{"formula": "cubic spinel zinc gallate", "xc": "a learned potential, at 300 K with vibrations, on a structure that the potential relaxed and DFT didn't", "volume at 300 K from a machine-learned potential including vibrational effects [A^3/atom]": 10.32}
{"formula": "Ti6AuSb (titanium gold antimonide)", "sg": "No. 200", "xc": "r2SCAN meta-GGA", "calculated density [g/cm³]": 7.40, "energy relative to competing phases [meV per atom]": 1, "E_coh per atom [eV per atom]": 4.67, "DOS at the Fermi level [per eV per atom]": 0.71}
{"formula": "SrB4O6F2", "sg": "P-1", "xc": "r2SCAN meta-GGA", "theoretical energy gap [eV]": 6.56}
{"formula": "HfTi5N4 (hafnium titanium nitride)", "sg": "No. 12", "xc": "PBEsol+DMFT at 600 K, paramagnetic", "correlation-induced mass enhancement calculated with DMFT": 1.20, "electronic specific heat coefficient γ per formula unit from dynamical mean-field theory [mJ/(mol K²)]": 15.5, "DMFT local moment μ_loc (instantaneous) [μ_B]": 1.56, "long-time μ_loc (DMFT) [μ_B]": 0.15, "DMFT gap in the paramagnetic phase [eV]": 0.0}
{"formula": "B1 yttrium nitride", "xc": "r2SCAN meta-GGA", "theoretical energy gap [eV]": 0.58, "expt.": "band gap = 1.5 eV"}
{"formula": "matlockite-type barium hydride bromide", "xc": "HSE06 hybrid DFT", "theoretical smallest valence-to-conduction band separation at the same k-point [eV]": 4.18}
{"formula": "hexagonal tantalum disilicide", "xc": "r2SCAN meta-GGA", "shear modulus G [GPa]": 156, "Young's modulus E [GPa]": 371, "expt.": "shear modulus = 151 GPa (295 K, resonant ultrasound spectroscopy), Young's modulus = 357 GPa"}
{"formula": "NiPdSi (nickel palladium silicide)", "sg": "No. 189", "xc": "r2SCAN meta-GGA", "E_f [eV per atom]": -0.61}
{"formula": "Ca-Zn compound CaZn2", "sg": "No. 194", "xc": "DFT (PBEsol)", "compression modulus [GPa]": 55}
{"formula": "ZrRhSb (zirconium rhodium antimonide)", "sg": "No. 216", "xc": "r2SCANh", "magnetization M [μB/atom]": 0.00}
{"formula": "In3CrO6 (indium chromium oxide)", "sg": "No. 148", "case": "(21-31) surface", "xc": "r2SCAN meta-GGA", "remark": "may be polar", "surface energy [J m⁻²]": 1.38}
{"formula": "HfCoGe", "sg": "Pnma", "case": "(112) surface", "xc": "r2SCAN meta-GGA", "work function [eV]": 4.33}